Task: estimate the rSCAN result for HfAgZn2 [Fm-3m].
Answer: mean atomic volume 16.3 A^3/atom

Q: What does rev-vdW-DF2 give for W$_{3}$MoS$_{8}$ [Imm2, no. 44] (biaxial ε$_{∥}$ = -3%, (010) plane)?
A: The mean atomic volume is 17.1 A^3/atom.

Q: What does DFT (r2SCAN) give for scandium monosilicide [Pnma, no. 62]?
A: The mean atomic volume is 18.1 A^3/atom.

Task: estimate the PET-MAD-S 1.6 (machine-learned potential) result for Na$_{2}$HgSnS$_{2}$Te$_{2}$ [Fmm2, no. 42].
Answer: mean atomic volume 32.4 A^3/atom

Q: What does r2SCAN+SOC give for NbWMn4 [P-3m1] (+1% biaxial strain in the (0001) plane)?
A: The mean atomic volume is 12.7 A^3/atom.

Task: estimate the BEEF-vdW result for Sc$_{4}$S$_{2}$SeTe$_{3}$ [Imm2, no. 44].
Answer: mean atomic volume 24.9 A^3/atom

Q: What does DFT (PBEsol) give for Pd$_{2}$Au$_{8}$InSn [P$\bar{1}$, no. 2] (biaxial ε$_{∥}$ = -1.5%, (001) plane)?
A: The mean atomic volume is 17.1 A^3/atom.

Q: What does r2SCAN+D3(BJ) give for C$_{14}$H$_{8}$O$_{2}$ [P2$_{1}$/c, no. 14] (at 0.5 GPa)?
A: The mean atomic volume is 9.1 A^3/atom.
When C14H8O2 (P21/c) at ambient pressure is measured, the volume is 9.87 Å³/atom (diffraction).